First-principles data

## BaB$_2$Se$_4$ (space group I4/m)
hybrid DFT (HSE06) results
calculated band gap E$_g$: 3.1 eV

## K2GeO2S (space group C2/m)
DFT (r2SCAN) results
density ρ: 2.76 g/cm3
E$_{hull}$ (compound itself excluded from the hull): 34 meV/atom
cohesive energy: 3.99 eV atom⁻¹

## KOCN (space group Amm2)
DFT (r2SCAN) results
volume per atom: 19 Å3/atom

## GaBF$_4$ (space group Pbcn)
G0W0 from r2SCAN, before the exciton results
one-shot GW bandgap before subtracting the exciton binding energy: 8.58 eV

## Ga$_4$YbLi (space group P$\bar{6}$m2)
PBEsol, Reuss's bound at 300 K results
PBEsol-calculated K$_{Reuss}$ at 300 K: 55 GPa

## ScLaGe (space group I4/mmm)
DFT (r2SCAN) results
maximum on-site magnetic moment: 0.26 μB
magnetisation μ$_{0M}$: 0.15 T
absolute spin polarisation at the Fermi level: 61 %

## SrTl2 (space group P63/mmc)
phonons alone in PBEsol, at 300 K results
electron MFP at 300 K: 10.0 nm

## BiCs$_3$O$_4$ (space group Pnma)
r2SCAN+rVV10 results
static dielectric constant: 8

## NiTe$_2$ (space group Pa$\bar{3}$)
DFT (r2SCAN) results
enthalpy of formation: -0.2 eV atom⁻¹
expt.: NiTe2 (P-3m1): formation enthalpy = -21 kcal/mol, or -0.304 eV/atom (298 K)

## Sn$_3$O$_2$F$_2$ (space group P$\bar{4}$2$_1$c)
r2SCAN with independent particles and HSE06's gap results
high-frequency dielectric constant ε$_∞$ in the independent-particle approximation: 3.75
Abbe number (ν$_d$): 15.1
variation of the optical absorption onset with polarisation: 0.02 eV
absorption coefficient at 589 nm: 0.00 per μm

## GaSnO(BO3) (space group Pnma)
DFT (r2SCAN) results
electronic contribution to the dielectric constant from r2SCAN: 4.09

## K$_3$SbO$_3$ (space group P2$_1$3)
DFT (r2SCAN) results
volume per atom: 21 Å3/atom
expt.: volume = 20.81 Å³/atom (293 K, diffraction)